First-principles data

Calculations on Ba2PTaO6 in Fm-3m with DFT (PBE) yield a volume of 14.0 Å³ per atom.
Calculations on the magnesium zinc oxide MgZn2O3 in P3m1 (at a pressure of 8 GPa) with rigid-ion Morse (force field) yield a volume of 11.2 Å³ per atom.
With DFT (PBEsol), we obtain for La8N4S3Se3 in Pm a volume of 24.4 Å³ per atom.
With r2SCAN meta-GGA, we obtain for anatase TiO2 in I41/amd (-2.25% uniaxial strain along [001]) a volume of 11.3 Å³ per atom. Experiment gives unstrained TiO2 (I41/amd) a volume of 11.17 Å³/atom (diffraction).